Simulation summary

Compound & Symmetry & Case & Theory & Remark & Result & experiment \\
\hline
monoclinic CaCd$_2$Cl$_6$ & C2/m & - & HSE & - & calculated E$_g$ (direct) 5.38 eV; bandgap calculated with spin–orbit coupling (SOC) 5.23 eV & - \\
rhombohedral Cu$_2$FeSc$_3$O$_7$ & R3m & - & HSE & - & calculated band-gap energy 2.12 eV & - \\
rhombohedral SrNi$_4$O$_8$ & R-3m & - & HSE & - & magnetic moment 0.00 Bohr magnetons per atom & - \\
Nb2Cr4C3 & P4/nmm & - & r²SCAN & the magnetic order is undecided & magnetic moment 0.00 Bohr magnetons per atom & - \\
orthorhombic Tl$_3$PbNi$_4$O$_{14}$ & Pmma & - & r²SCAN & - & atomic volume 10.7 Å^3/atom & - \\
Ba2(AsO4)F & Pbcm & - & r2SCAN+rVV10 & - & atomic volume 17.6 Å^3/atom & - \\
cubic S (sulfur) & Pa-3 & - & r2SCAN+D4 & - & calculated band-gap energy 2.54 eV & S (Fddd): band gap = 2.65 eV (direct) \\
LiV2Co2Pd7 & P4/mmm & - & GGA-PBEsol & - & density 10.08 g/cm^3; energy above the convex hull of competing phases 59 meV atom⁻¹; DOS(E$_F$) 0.70 per eV per atom & - \\
cubic WRe & Fd-3m & - & r²SCAN & - & bulk modulus 327 GPa & - \\
tetragonal NbFe$_4$Al$_8$ & I4/mmm & - & r²SCAN & - & atomic volume 13.8 Å^3/atom & - \\
tetragonal AuAs$_3$(103) & I-42d & - & r2SCAN+rVV10 & - & E$_{surf}$ 0.50 J/m^2 & - \\
orthorhombic Ni$_3$MnFe$_2$O$_8$ & Imma & - & r2SCAN+U & - & bulk modulus 191 GPa & - \\
triclinic GeSe$_3$S & P1 & non-spin-polarized & r2SCAN+rVV10 & - & calculated E$_g$ (direct) 1.24 eV & - \\
FePaO4 & I41/amd & - & r²SCAN & - & formation enthalpy -2.91 eV atom⁻¹ & - \\
triclinic YCoTiI$_7$ & P-1 & - & r2SCAN+U+rVV10 & - & density 4.94 g/cm^3; energy above the convex hull of competing phases 44 meV atom⁻¹ & - \\
monoclinic AgGa & Pm & - & the learned potential PET-MAD, at its own relaxed structure and not DFT's & - & MLIP-relaxed volume 18.89 Å^3/atom; MLFF-predicted E$_{form}$ after MLFF relaxation 0.076 eV atom⁻¹; formation energy with respect to competing phases, with relaxations and energies from the same ML interatomic potential 83 meV atom⁻¹ & AgGa (Pm-3m): volume = 15.94 Å³/atom (diffraction) \\